First-principles data

| crystal | space group | system | lab value | theory | remark | result |
|---|---|---|---|---|---|---|
| RbTlI2O6 | Pm | - | - | DFT (PBEsol) | - | formation energy -0.84 eV per atom |
| In2AlAsSb2 | I-4m2 | +1.5% biaxial strain in the (001) plane | - | TPSSh | - | calculated band gap 0.54 eV |
| VNb2 | Cmmm | - | - | DFT (r2SCAN) | without LO-TO splitting | highest zone-center phonon frequency 237 cm⁻¹ |
| BaCaNi | P21/m | - | - | r2SCAN+rVV10 | - | volume 34.4 Å³ per atom |
| PtAu | R-3m | - | - | PBEsol+SOC | - | density of states within about 0.2 eV of the Fermi level 0.580 states/eV per atom |
| Co2AgAl | P3m1 | uniaxial strain ∥ [1-100]: -1% | - | DFT (r2SCAN) | - | mean transverse strain 0.347 % |
| GaAlB2N4 | Amm2 | (001) in-plane biaxial strain of -0.8% | - | OFR2 | - | energy relative to the unstrained cell 1.749 meV/atom; mean in-plane stress, positive in tension -3.873 GPa |
| InAl3Sb2As2 | R3m | on the lattice of InGa3Sb2As2 | - | HSEsol | - | calculated band gap 0.99 eV |
| PbLaS2F | P4/nmm | - | - | PET-MAD-S 1.6 (machine-learned potential) | doubtful: the cell is unstable against strain in DFT | shear modulus (Hill average) 10.49 GPa; Young's modulus (Hill average) 29.60 GPa; elastic constant C11 101.8 GPa; elastic constant C12 46.00 GPa; elastic constant C13 34.47 GPa; elastic constant C33 73.00 GPa |
| ScPdCu | I4mm | - | - | DFT (PBEsol) | - | elastic constant C13 100.5 GPa; elastic constant C33 213.2 GPa; elastic constant C44 53.28 GPa; Drude plasma energy (mean over directions) 4.586 eV; Drude plasma energy (in the basal plane) 4.658 eV; Drude plasma energy (along c) 4.439 eV |
| VGeP | I4mm | - | - | DFT-LDA | without LO-TO splitting | highest zone-center phonon frequency 331 cm⁻¹ |
| LaCuGa | Imm2 | - | - | hybrid DFT (HSE06) | - | calculated band gap 0.00 eV |
| Ta3MoGe2C2 | P3m1 | - | - | DFT (PBEsol) | - | formation energy -0.47 eV per atom |
| Mg2TiO4 | Pbam | - | - | SCAN+rVV10 | - | volume 10.1 Å³ per atom |
| CaMg2NAs | P4/mmm | - | - | MN15 | - | calculated smallest direct gap 2.292 eV; median energy of the optical transitions 6.162 eV |
| L12 Pt3Cu | Pm-3m | - | - | DFT (r2SCAN) | - | formation energy -0.13 eV per atom |
| Sr2HfSe4 | I4/mmm | - | - | MACE-MPA-0 (machine-learned potential) | - | lowest optical phonon at the zone centre (negative if imaginary) -36.13 cm⁻¹ |
| Ca2GeSe3 | P-3m1 | - | - | DFT (PBEsol) | - | mean electron effective mass 0.23 electron masses |
| MgHfPd2 | Fm-3m | - | - | r2SCAN-L | - | volume 17.1 Å³ per atom |
| ScZrSnN | P-6m2 | - | - | SevenNet-0 (machine-learned potential) | without LO-TO splitting | highest zone-center phonon frequency 425 cm⁻¹ |
| ZrPd2Au | I4/mmm | - | - | DFT (PBEsol) | - | resistivity times mean free path, ρλ (mean over directions) 15.51 10⁻¹⁶ Ω m²; resistivity times mean free path, ρλ (in the basal plane) 15.23 10⁻¹⁶ Ω m²; resistivity times mean free path, ρλ (along c) 16.10 10⁻¹⁶ Ω m²; Poisson's ratio (Hill average) 0.321; longitudinal speed of sound in a polycrystal 4.781 km/s; transverse speed of sound in a polycrystal 2.454 km/s |
| NaGaSi | P63/mmc | - | - | DFT (PBEsol) | without LO-TO splitting | highest zone-center phonon frequency 393 cm⁻¹ |
| SrLaAu2P2 | P-3m1 | uniaxial strain ∥ [11-20]: -3.6% | - | optB88-vdW | - | density of states within about 0.2 eV of the Fermi level 0.367 states/eV per atom |
| Zr2SnPtS8 | P3m1 | constrained to the Zr2SnPtSe8 lattice | - | TM | - | calculated smallest direct gap 1.276 eV |
| MgHgO2 | R-3m | - | - | SCAN+rVV10 | - | hole mass (harmonic mean over directions) 1.325 m_e |
| Al2SiO5 | Cmcm | - | Al2SiO5 (P-1): volume 9.13 Å³/atom (diffraction) | r2SCAN+D3(BJ) | - | volume 9.1 Å³ per atom |
| Mg4ZnO5 | R-3m | - | - | DFT (PBEsol) | - | bulk modulus 166 GPa |
| LaI3 | Cmcm | - | formation enthalpy -664 kJ/mol (298 K) | HSE06+D3(BJ) | - | formation energy -2.14 eV per atom |
| Sn3Ge3Si2 | P3m1 | - | - | hybrid DFT (HSE06) | - | density of states within about 0.2 eV of the Fermi level 0.022 states/eV per atom |
| Be2SnPbSb4 | I-4 | - | - | DFT (r2SCAN) | - | calculated band gap 0.00 eV |
| Sn2PtS3Se3 | Cm | at 3 GPa | - | hybrid DFT (HSE06) | - | calculated smallest direct gap 1.756 eV |
| TiAl3-type TaPd3 | - | - | volume 15.01 Å³/atom (diffraction) | DFT (r2SCAN) | - | volume 15.2 Å³ per atom |